DFT results

formula & symmetry & theory & remark & result & lab value \\
\hline
CsNaH2 & R3m & HSE & - & E_f -0.1 eV per atom & - \\
Ba4CuAg7 & Fmm2 & SevenNet-0 (machine-learned potential) & - & G_Hill 14.79 GPa; polycrystalline Young's modulus (Hill) 38.71 GPa; maximum zone-centre phonon frequency ω_max of the modelled cell 129.3 cm^-1; alloy formation enthalpy from the P6/mmm parent compounds BaAg2 and BaCu2 8.477 meV/atom; ν_H 0.308; polycrystalline longitudinal sound velocity 2.933 km s⁻¹ & - \\
BaYAg2 & P4/mmm & SevenNet-l3i5 (machine-learned potential) & - & mean atomic volume 30 Å³/atom & - \\
NbPd2 & Immm & PET-OMat-S (machine-learned potential) & without LO-TO splitting & highest optical phonon frequency at Γ 186 cm^-1 & - \\
TaGe & I41/amd & r²SCAN & - & E_f 0.0 eV per atom & - \\
rock-salt ZrN & Fm-3m & revTPSS & - & mean atomic volume 12 Å³/atom & volume = 11.99 Å³/atom (diffraction) \\
Co2Al3 & P-3m1 & optB88-vdW & - & C33 288.9 GPa; C44 74.25 GPa; ν_H 0.267; polycrystalline longitudinal sound velocity 7.080 km s⁻¹; shear sound speed (polycrystalline) 3.994 km s⁻¹; Debye temperature from elastic wave velocities 554.3 K & - \\
InGa2PAs2 & Cm & r²SCAN & - & E_f -0.4 eV per atom & - \\